First-principles data

compound & symmetry & system & experiment & method & remark & result \\
\hline
Li₂MnF₅ & C2/c & -1% uniaxial strain along [010] & - & PBEsol+U & not the ground state & magnetization M 0.50 Bohr magnetons per atom \\
Ta2V3CN4 & P3m1 & - & - & MACE-MPA-0 (machine-learned potential) & - & lowest optical-branch frequency at the BZ center (negative for an imaginary mode) 43.05 1/cm \\
L12 MnNi3 & Pm-3m & -0.5% biaxial strain in the (111) plane & unstrained MnNi3 (Pm-3m): volume 11.60 Å³/atom (diffraction) & MEAM (force field) & - & mean atomic volume 11.2 Å^3/atom \\
Mg₅ZnTe₆ & P31m & - & - & PET-OMAD-S (machine-learned potential) & - & mean atomic volume 32.4 Å^3/atom \\
cubic CsPbF₃ & - & -1.5% biaxial strain in the (001) plane & - & PBE & doubtful; without LO-TO splitting & highest-frequency Γ mode without LO–TO splitting 192 1/cm \\
WMoS2Se2 & P3m1 & -1% biaxial strain in the (0001) plane & WMoS2Se2 (alloy, P63/mmc): optical gap 1.74 eV (nanostructure, UV-Vis absorbance) & optB88-vdW & - & theoretical direct band gap 1.574 eV \\
Rb2Se3 & Cmc21 & -0.75% uniaxial strain along [010] & Rb2Se3 (Cmc21): a = 7.856, b = 10.858, c = 7.977 Å (crystal structure determination, on the paper's own axes) & PBEsol & - & a-axis length 7.616 angstrom; b 10.90 angstrom; lattice parameter c 7.737 angstrom; theoretical density 4.217 g/cm³; ⟨d_NN⟩ 2.802 angstrom; shortest Rb nearest-neighbour distance 3.365 angstrom \\
Pd₂PSb₂Cl & P2₁ & - & - & r²SCAN & - & heat of formation -0.38 eV per atom \\